First-principles data

YInSe3 [R3m] by HSE -> calculated band gap 1.49 eV
cesium hexabromoselenate(IV) [Fm-3m] by HSE06, on r2SCAN+rVV10's cells -> HSE06 bandgap pressure coefficient dE_g/dP -164.1 meV per GPa
Cs2(OH)Cl [P21/m] by r2SCAN+rVV10 -> volume 27.3 Å³ per atom
wulfenite (lead(II) molybdate) [I41/a] by HSE -> calculated band gap 3.74 eV
ordered CsBr0.5Cl0.5 [Cmmm] by GGA-PBE -> net magnetic moment μ 0.00 Bohr magnetons per atom
ordered Bi2Te1.25S1.75 [Pm] by GGA-PBE -> enthalpy of formation -0.27 eV atom⁻¹
CuTe2I [P21/c] by r2SCAN+D3 -> volume 31.4 Å³ per atom [expt.: volume = 30.99 Å³/atom (diffraction)]
RuSbAs [Pmn21] by r²SCAN -> calculated band gap 0.42 eV
Cd2MnUO6 [R3] by r2SCAN+U -> calculated smallest direct gap 1.12 eV
rocksalt lanthanum monotelluride by r²SCAN -> enthalpy of formation -1.84 eV atom⁻¹ [expt.: formation enthalpy = -279.2 kJ/mol (298 K, Knudsen effusion mass spectrometry)]
AlV2S4 [I41md] by r²SCAN -> calculated band gap 0.12 eV
YbIF [P4/nmm] by GGA-PBE -> enthalpy of formation -2.59 eV atom⁻¹